{"formula": "Cd₃TiRh₄", "sg": "P4/mmm", "xc": "TM", "density of states within about 0.2 eV of the Fermi energy [states/eV per atom]": 0.452}
{"formula": "SbS₂", "sg": "C2/m", "xc": "PET-MAD-S 1.6+D3(BJ) (machine-learned potential)", "V/N [A^3/atom]": 24.8}
{"formula": "CaMg₃C₆", "sg": "Pm", "xc": "GGA-PBEsol", "V/N [A^3/atom]": 13.5}
{"formula": "MgLaAl₂", "sg": "P4/mmm", "xc": "optPBE-vdW", "density of states within about 0.2 eV of the Fermi energy [states/eV per atom]": 0.452, "G_Hill [GPa]": 38.36, "Hill-averaged Young's modulus [GPa]": 91.99, "second-order elastic constant C11 [GPa]": 92.50, "second-order elastic constant C12 [GPa]": 18.25, "second-order elastic constant C13 [GPa]": 34.84}
{"formula": "Zr₂TaRu₆In₃", "sg": "Cmmm", "xc": "HSE12s", "calculated energy band gap [eV]": 0.00}
{"formula": "ordered In₀.₅Ga₁.₅AsN", "sg": "Pm", "xc": "HSE", "calculated energy band gap [eV]": 0.00}
{"formula": "HfRhPdSn", "sg": "F-43m", "xc": "LDA", "density of states within about 0.2 eV of the Fermi energy [states/eV per atom]": 0.577, "⟨vF⟩ [10⁵ m/s]": 3.963}
{"formula": "Co₂Ge₂Si", "sg": "P-3m1", "xc": "r²SCAN", "formation energy per atom [eV/atom]": -0.07}
{"formula": "ordered Hf₀.₅Zr₀.₅B₂", "sg": "Pmmm", "case": "superlattice with a 1 + 1 repeat", "xc": "HSE12s+SOC", "calculated energy band gap [eV]": 0.00}
{"formula": "AgZr₂Al", "sg": "P4/mmm", "case": "lattice parameters set to MgZr₂Al values", "xc": "GGA-PBEsol", "density of states within about 0.2 eV of the Fermi energy [states/eV per atom]": 0.909, "⟨vF⟩ [10⁵ m/s]": 3.814}
{"formula": "In₇PAs₄Sb₂", "sg": "R3m", "xc": "PET-MAD-S 1.6 (machine-learned potential)", "remark": "without LO-TO splitting", "highest optical phonon frequency at Γ [cm^-1]": 309}
{"formula": "Ti₂CSi MAX phase", "case": "(0001) in-plane biaxial strain of +1.5%, no out-of-plane cell relaxation", "xc": "r²SCAN", "mean nearest-neighbour distance [Å]": 2.276, "shortest center-to-vertex distance in the Si coordination polyhedron [Å]": 2.703, "longest Si bond length in the first coordination shell [Å]": 2.703}
{"formula": "CdHg3ZnS5", "sg": "R3m", "case": "at 2 GPa", "xc": "r2SCAN+D3(BJ)", "calculated energy band gap [eV]": 0.40}
{"formula": "plumbous oxide", "sg": "P2₁3", "xc": "WC", "V/N [A^3/atom]": 18.9, "observed": "PbO (P4/nmm): volume 19.83 Å³/atom (295 K, diffraction)"}
{"formula": "MgPt₂Co", "sg": "C2/m", "xc": "PBEsol+SOC", "net magnetic moment μ [μB per atom]": 0.53}
{"formula": "TiVGe", "sg": "P4/nmm", "xc": "PET-MAD-S 1.6 (machine-learned potential)", "wavenumber of the lowest-lying optical phonon at the Brillouin zone centre (negative if imaginary) [cm^-1]": 119.3}
{"formula": "MgCdS2", "sg": "P3m1", "case": "-3% uniaxial strain along [1-100], other dimensions held", "xc": "RS-DDH", "calculated energy band gap [eV]": 3.37}
{"formula": "Ni3PtAl4", "sg": "Pmmm", "xc": "GGA-PBEsol", "V/N [A^3/atom]": 12.5}
{"formula": "ordered Mg₀.₈Hg₀.₂O", "sg": "C2/m", "xc": "GGA-PBEsol", "formation energy per atom [eV/atom]": -2.22}
{"formula": "TaPtSi", "sg": "P6₃mc", "xc": "HSE12", "calculated energy band gap [eV]": 0.00}
{"formula": "Ti₂Pt", "sg": "I4/mmm", "xc": "HSE03", "V/N [A^3/atom]": 15.8}
{"formula": "InAl3SbAs3", "sg": "P3m1", "case": "-3% biaxial strain in the (10-10) plane", "xc": "HSE", "calculated minimum direct band gap [eV]": 0.950, "strain energy [meV/atom]": 20.14, "mean in-plane normal stress in the tension-positive convention [GPa]": -4.265}
{"formula": "SrCaBi₃", "sg": "C2/c", "xc": "MACE-MPA-0 (machine-learned potential)", "transverse elastic wave velocity in the polycrystal [km s⁻¹]": 1.429, "Debye temperature from elastic constants [K]": 145.2}
{"formula": "ordered AlAs₀.₅Sb₀.₅", "sg": "R3m", "xc": "PET-MAD-S 1.6 (machine-learned potential)", "V/N [A^3/atom]": 26.2}